rhombohedral In6BAs7 (#160) | GFN1-xTB (tight binding) | V/N: 25.9 Å³/atom
TaW3Se8 (P-6m2), -2% uniaxial strain along [11-20] | r2SCAN+D3(BJ) | lattice constant c: 26.09 Å | density ρ: 9.139 g/cm3 | average nearest-neighbor distance: 2.535 Å | shortest W–neighbor distance in the first coordination shell: 2.527 Å | d_max from W to its first coordination shell: 2.544 Å | mean lateral strain ε_lat: 0.380 %
CrAsS4 (C2/m), started as C2 | r2SCAN | net magnetic moment μ: 0.50 μB/atom
CrNi3S4 (P-43m) | r2SCAN | net magnetic moment μ: 0.22 μB/atom
Na2UO4 (Pbam) | PBEsol | orientationally averaged effective hole mass (harmonic average): 3.440 m0
Hf2B3C (Imm2), -3% uniaxial strain along [010] | r2SCAN | lattice constant a: 3.072 Å | b-axis lattice constant: 6.949 Å | lattice constant c: 5.298 Å | density ρ: 11.79 g/cm3 | average nearest-neighbor distance: 1.983 Å | shortest B–neighbor distance in the first coordination shell: 1.704 Å
cubic K3SeO4F (#215) | TASK | CBM effective mass: 1.44 m0
Fe2Pt3Ni2 (I4mm) | PBEsol | average DOS within approximately ±0.2 eV of the Fermi level: 1.079 states/eV per atom | spin polarization P close to the Fermi level: -47.30 % | maximum spin magnetic moment on a single atom: 2.915 μB
cubic IrGe (#216) | r2SCAN | bulk modulus B_0: 138 GPa
monoclinic Nb2WGe2Si4 (#12), uniaxial strain ε = +2% along [001] | r2SCAN | d_max from W to its first coordination shell: 2.786 Å | mean lateral strain ε_lat: -0.413 %
rhombohedral Nb2CSe2 (#166), C2/m symmetry prior to optimization | HSE06+D3(BJ) | heat of formation: -0.93 eV atom⁻¹
trigonal Sr2SH2 (#164) | WC | strong optical absorption onset E_onset at 10 μm⁻¹: 3.131 eV | reflectivity at 589 nm: 15.37 % | n at 589 nm: 2.289 | extinction coefficient at 589 nm: 0.000 | n at 193 nm: 2.013 | extinction coefficient at 193 nm: 1.509
hexagonal ZnMgSe2 (#187), uniaxially strained by +3% along [0001], zero transverse strain | PBEsol+D3(BJ) | strain energy E_s: 5.165 meV per atom | stress along the uniaxial loading direction (positive for tension): 2.327 GPa
rhombohedral Al4Ni2PtW (#160), uniaxial strain ε = +2.25% along [11-20] | r2SCAN | average DOS within approximately ±0.2 eV of the Fermi level: 0.529 states/eV per atom | strain energy E_s: 3.431 meV per atom | stress along the uniaxial loading direction (positive for tension): 3.739 GPa
monoclinic Ca3La6BC2Pb3 (#12) | MACE-MPA-0 (machine-learned potential) | heat of formation: -0.37 eV atom⁻¹
Ge2H6O2S (Cmcm) | HSE06+D3 | lattice constant a: 7.820 Å | b-axis lattice constant: 9.509 Å | lattice constant c: 8.537 Å | density ρ: 2.253 g/cm3 | average nearest-neighbor distance: 1.499 Å
trigonal Sc2LiNaS4 (#156) | HSE06 | V/N: 19.2 Å³/atom
CdCN2 (R-3m) | vdW-DF3-opt1 | CBM effective mass: 0.68 m0
monoclinic NiRu2CoLa2 (#12) | optPBE-vdW | heat of formation: -0.23 eV atom⁻¹
Cu4NiAl5 (P4/mmm) | r2SCAN | average DOS within approximately ±0.2 eV of the Fermi level: 0.210 states/eV per atom
monoclinic Nb4TiN5 (#12), under 12 GPa pressure | r2SCAN | average DOS within approximately ±0.2 eV of the Fermi level: 0.396 states/eV per atom
LiMgLa2Ru2Si4 (C222) | r2SCAN | d_max from Mg to its first coordination shell: 2.542 Å
YSc2AlN4 (C2/m) | rev-vdW-DF2 | theoretical energy gap: 0.35 eV
hexagonal VS (vanadium(II) sulfide) (#186), parallel magnetic moments | WC | V/N: 19.1 Å³/atom [experiment: VS (P63/mmc): volume 14.21 Å³/atom (diffraction)]
orthorhombic SnGaMn4 (#65) | PBEsol | V/N: 12.5 Å³/atom
orthorhombic AlPtCo5Mo (#38) | PBEsol | net magnetic moment μ: 0.42 μB/atom
trigonal VW3Se3Te5 (#156) | LDA | average DOS within approximately ±0.4 eV of the Fermi level: 0.243 states/eV per atom | spin polarization P close to the Fermi level: -10.47 % | maximum spin magnetic moment on a single atom: 0.710 μB
trigonal GaIn5P6 (#156), under biaxial strain of +1% in the (0001) plane | r2SCAN | V/N: 25.2 Å³/atom
A15 Cr3Rh (Pm-3n), +4.5% shear strain between [110] and [001] | HSE06 | average DOS within approximately ±0.2 eV of the Fermi level: 0.838 states/eV per atom | strain energy E_s: 4.060 meV per atom | tangential stress: 2.410 GPa
BeCP2 (I-42d) | PBEsol | VRH shear modulus G: 17.40 GPa | E_VRH: 46.04 GPa | C11: 44.42 GPa | C12: 22.88 GPa | C13: 46.86 GPa
trigonal ZrHf2S4Te2 (#156) | r2SCAN | average DOS within approximately ±0.2 eV of the Fermi level: 0.198 states/eV per atom
tetragonal GaCuSr2O3S (#129), strained +3.6% in shear between [001] and [110] | PBEsol | CBM effective mass: 0.26 m0